Computed values

When AuSrSi (P63/mmc) is calculated with MACE-MPA-0 (machine-learned potential) (remark: without LO-TO splitting), the maximum zone-center phonon frequency (no LO-TO splitting) is 211 1/cm.
We ran PBEsol on ZnSiN2 (I-42d) (under 15 GPa) (remark: without LO-TO splitting) and found that its maximum zone-center phonon frequency (no LO-TO splitting) is 955 1/cm.
We ran PBEsol on SrBaSe2O6 (R-3) (uniaxial [1-100] strain of +1.5%, laterally clamped) (remark: without LO-TO splitting) and found that its maximum zone-center phonon frequency (no LO-TO splitting) is 764 1/cm.
When Ga2ZnCuLa (I-4m2) is calculated with PBEsol (remark: without LO-TO splitting), the maximum zone-center phonon frequency (no LO-TO splitting) is 215 1/cm.
We ran r2SCAN on Ag2BeGeTe4 (I-42m) (remark: without LO-TO splitting) and found that its maximum zone-center phonon frequency (no LO-TO splitting) is 435 1/cm.
We ran r2SCAN on In3GaS3Se3 (R3) (remark: without LO-TO splitting) and found that its maximum zone-center phonon frequency (no LO-TO splitting) is 287 1/cm.
When BiSeBr (P63mc) (biaxially strained by +1.5% in the (0001) plane) is calculated with r2SCAN+D3(BJ) (remark: without LO-TO splitting), the maximum zone-center phonon frequency (no LO-TO splitting) is 185 1/cm. Experiment gives BiSeBr (Pnma) a highest zone-centre phonon of 180 cm⁻¹ (film, Raman).
When AgLaSr2F8 (I4/mmm) is calculated with PBEsol (remark: without LO-TO splitting), the maximum zone-center phonon frequency (no LO-TO splitting) is 401 1/cm.
When AcZn2PN4 (I-42m) (+2.25% biaxial strain in the (100) plane) is calculated with PBEsol (remark: without LO-TO splitting), the maximum zone-center phonon frequency (no LO-TO splitting) is 827 1/cm.
When ZnCo4Nb3 (R-3m) is calculated with MACE-MPA-0 (machine-learned potential) (remark: without LO-TO splitting), the maximum zone-center phonon frequency (no LO-TO splitting) is 230 1/cm.
When Ta2VPt (P4/mmm) is calculated with MACE-MPA-0 (machine-learned potential) (remark: without LO-TO splitting), the maximum zone-center phonon frequency (no LO-TO splitting) is 198 1/cm.
When GaIn2PSb2 (P3m1) is calculated with r2SCAN (remark: without LO-TO splitting), the maximum zone-center phonon frequency (no LO-TO splitting) is 304 1/cm.
We ran PET-OMAD-S (machine-learned potential) on stannite-type SnZnCu2Se4 (remark: without LO-TO splitting) and found that its maximum zone-center phonon frequency (no LO-TO splitting) is 222 1/cm. Experiment gives SnZnCu2Se4 (I-4) a highest zone-centre phonon of 236 cm⁻¹ (powder, Raman).
We ran PET-OMAD-S+D3(BJ) (machine-learned potential) on SnTeS4 (C2/m) (remark: without LO-TO splitting) and found that its maximum zone-center phonon frequency (no LO-TO splitting) is 329 1/cm.
When CuScTe2 (P-421m) is calculated with GAM (remark: without LO-TO splitting), the maximum zone-center phonon frequency (no LO-TO splitting) is 192 1/cm.
We ran PBEsol on Ti3Ta2CN4 (P3m1) (remark: without LO-TO splitting) and found that its maximum zone-center phonon frequency (no LO-TO splitting) is 645 1/cm.
When Hf2YN3 (P-3m1) is calculated with MACE-MPA-0 (machine-learned potential) (remark: without LO-TO splitting), the maximum zone-center phonon frequency (no LO-TO splitting) is 468 1/cm.
When Rh2IrYC (P4/mmm) is calculated with PBEsol (remark: without LO-TO splitting), the maximum zone-center phonon frequency (no LO-TO splitting) is 525 1/cm.
We ran PET-OMAD-S (machine-learned potential) on Cd4S2SeTe (R3m) (+0.75% uniaxial strain along [1-100]) (remark: without LO-TO splitting) and found that its maximum zone-center phonon frequency (no LO-TO splitting) is 286 1/cm.
We ran PBEsol on GaIn3P2Sb2 (R3m) (+3.6% biaxial (0001) strain at constant perpendicular cell length) (remark: without LO-TO splitting) and found that its maximum zone-center phonon frequency (no LO-TO splitting) is 316 1/cm.
We ran HISS on Ir4YCa (F-43m) (biaxially strained by +3% in the (001) plane) (remark: without LO-TO splitting) and found that its maximum zone-center phonon frequency (no LO-TO splitting) is 237 1/cm.
When ordered In0.75Ga0.25Se (R3m) (biaxially strained by -1.5% in the (0001) plane) is calculated with rVV10 (remark: without LO-TO splitting), the maximum zone-center phonon frequency (no LO-TO splitting) is 248 1/cm.
We ran PBEsol on SnAg2STe2 (P3m1) (remark: without LO-TO splitting) and found that its maximum zone-center phonon frequency (no LO-TO splitting) is 194 1/cm.
We ran HSE12s on BaTa2S6 (P-31m) (remark: without LO-TO splitting) and found that its maximum zone-center phonon frequency (no LO-TO splitting) is 408 1/cm.